Simulation summary

Dy4 Ga1 S9 Sb1 (No. 41)
functional: revPBE+D3
ΔHf: -1.71 eV/atom

In1 Nb1 O6 Sr2 (No. 14)
functional: revPBE+D3
ΔHf: -2.61 eV/atom

Al2 O12 W3 (No. 60)
functional: HSEsol
ΔHf: -2.46 eV/atom

B3 AlP
functional: GGA-PBE
ΔHf: -0.64 eV/atom
expt.: formation enthalpy = -39.8 kcal/mol (298 K)

vacancy-ordered double perovskite Cs2TeI6
functional: B3LYP
ΔHf: -0.89 eV/atom

La4Cu6MnS10 (P-1)
functional: LAK
ΔHf: -1.43 eV/atom

alamosite (PbSiO3)
functional: r2SCANh
ΔHf: -2.38 eV/atom
expt.: formation enthalpy = -273.83 kcal/mol (alamosite)

Ca1 N2 Zn2 (No. 164)
functional: optB86b-vdW
ΔHf: -0.55 eV/atom

rock-salt NaBr (No. 225)
functional: BEEF-vdW
ΔHf: -1.64 eV/atom
expt.: formation enthalpy = -361 kJ/mol (compiled standard enthalpy)

zinc-blende InSb, at the r2SCAN+rVV10 geometry
functional: RPA
ΔHf: -0.16 eV/atom
expt.: formation enthalpy = -30.5 kJ/mol (298.15 K)

Na1 O4 V2 (No. 15)
functional: revPBE+D3
ΔHf: -2.13 eV/atom

kagome Fe3Sn2
functional: vdW-DF3-opt2
ΔHf: 0.00 eV/atom

beta-NbPt3
functional: BLYP
ΔHf: -0.66 eV/atom

Bi7 F11 O5 (No. 5)
functional: r2SCAN0
remark: it relaxed far from the starting structure
ΔHf: -2.16 eV/atom

rhombohedral CsGeBr3
functional: PBE0
ΔHf: -1.21 eV/atom

alpha-AlH3
functional: optB86b-vdW
ΔHf: -0.06 eV/atom
expt.: formation enthalpy = -11.4 kJ/mol

C15 LaRu2
functional: BEEF-vdW
ΔHf: -0.14 eV/atom

Cu1 K2 Nb1 S4 (No. 70)
functional: HSE06+D3
ΔHf: -1.16 eV/atom

wurtz-stannite Cu2ZnSiS4
functional: r2SCAN+rVV10
ΔHf: -0.68 eV/atom

Ba2 Hg1 S5 (No. 62)
functional: r2SCAN-L
ΔHf: -1.31 eV/atom

CePt2 (Fd-3m)
functional: MACE-MPA-0 (a learned potential that was trained on PBE), at its own relaxed structure and not DFT's
ΔHf: -1.01 eV/atom

NaCl-type NaI
functional: r2SCAN+rVV10, corrected for spin-orbit coupling
ΔHf: -1.46 eV/atom
expt.: formation enthalpy = -288 kJ/mol (298 K)

rock-salt YSb
functional: r2SCAN+D4
ΔHf: -1.40 eV/atom
expt.: formation enthalpy = -53 kcal/mol (NaCl type)

cubic Laves phase HoIr2
functional: r2SCAN0
ΔHf: -0.98 eV/atom